DFT results

| Crystal | Space group | System | Functional | Remark | Result | expt. |
|---|---|---|---|---|---|---|
| hexagonal close-packed Lu | - | - | PBE | - | density 9.951 g/cm³; mean distance to the nearest neighbour 3.404 Å; lattice constant a 3.511 Å; lattice constant c 5.469 Å; mean distance from the Lu site to its 12 nearest neighbours 3.458 Å | density = 9.835 g/cm³ (hcp, 298 K), a = 3.503, c = 5.551 Å (α, hcp) |
| calcite LuBO3 | R-3c | -1% biaxial strain in the (0001) plane | r2SCAN | - | lattice constant a 4.878 Å; lattice constant c 16.38 Å; density 6.901 g/cm³; mean distance to the nearest neighbour 1.548 Å; shortest distance from O to its first shell of neighbours 1.377 Å; longest distance from O to its first shell of neighbours 1.377 Å | unstrained LuBO3 (calcite type, R-3c): a = 4.913, c = 16.214 Å; unstrained LuBO3 (phase not stated): density = 6.9 g/cm³ |
| Ti3TaO8 | Immm | - | PBEsol | - | formation energy -3.02 eV/atom | - |
| LiCr3Fe2O8 | R3m | - | PBE+U | - | magnetic moment 0.64 μB/atom | Li0.5FeCr1.5O4 (alloy, spinel): saturation moment per atom = 0.0786 μB |
| 2H-GaAs | - | - | PBEsol | - | electron effective mass 0.02 m_e | GaAs (phase not stated): electron mass = 0.0665 m_e (band edge, bulk) |
| wurtzite MgTe | P6_3mc | +2% biaxial strain parallel to (11-20) | PBEsol | - | lattice constant a 4.608 Å; lattice constant c 7.563 Å; density 3.703 g/cm³; mean distance to the nearest neighbour 2.800 Å; shortest distance from Mg to its first shell of neighbours 2.800 Å; longest distance from Mg to its first shell of neighbours 2.821 Å | unstrained MgTe (hexagonal, P63mc): density = 3.86 g/cm³; unstrained MgTe (wurtzite, P63mc): a = 4.529 Å |
| Na2O | P6_3/mmc | under 0.5 GPa pressure | PBE+D2 | - | theoretical band gap 1.58 eV | - |
| Ni2Cu3 | C2/m | - | optB88-vdW | doubtful: it includes the strain energy of another functional's geometry | formation energy 0.02 eV/atom | - |
| L12 Fe3Pt | Pm-3m | at 12 GPa | PBE | - | volume 12.3 Å³/atom | Fe3Pt (Pm-3m) at ambient pressure: volume = 14.49 Å³/atom (diffraction) |
| Ni4SiGe3 | Pm | +1% strain applied along the [100] axis | PBE | - | density of states within about 0.2 eV of the Fermi level 0.290 states/eV per atom; energy relative to the unstrained cell 0.622 meV/atom; uniaxial stress, positive in tension 1.450 GPa | - |
| B2NP | P-3m1 | - | r2SCAN | - | lattice constant a 2.633 Å; lattice constant c 5.159 Å; density 3.569 g/cm³; mean distance to the nearest neighbour 1.925 Å | - |
| GeSi5 | C2/m | -4.5% strain applied along the [010] axis | MACE-MPA-0 (machine-learned potential) | - | energy relative to the unstrained cell 17.66 meV/atom; uniaxial stress, positive in tension -5.828 GPa | - |